First-principles data

compound	space group	case	lab value	functional	result
orthorhombic CrMo2Ir6Zn3	No. 65	-	-	DFT-HSE06	average volume per atom 13.9 A^3/atom
tetragonal Ir3CuAl4	No. 123	on the lattice of Co3CuAl4	-	WC	density of states within about 0.2 eV of the Fermi energy 0.192 states/eV per atom
tetragonal YRu2P2	No. 139	-	-	HISS	density of states within about 0.2 eV of the Fermi energy 0.228 states/eV per atom
trigonal HfTiVN3	No. 156	-	-	DFT-r2SCAN	formation energy from the elements -1.63 eV/atom
monoclinic Cs2Au2Zn2Te3Se	No. 8	-	-	DFT-PBEsol	compression modulus 19 GPa
monoclinic LiInZrSe3	No. 11	-	-	DFT-r2SCAN	formation energy from the elements -1.20 eV/atom
orthorhombic MgZn2O3	No. 36	-	MgZn2O3 (alloy, P63mc): band gap = 3.99 eV (film, optical transmission)	r²SCAN+SOC	theoretical minimum direct band gap 1.907 eV
trigonal NiNbTe	No. 156	on the lattice of NiSbTe	-	r²SCAN+rVV10	lowest Γ-point phonon frequency excluding acoustic modes (imaginary reported as negative) 126.0 cm^-1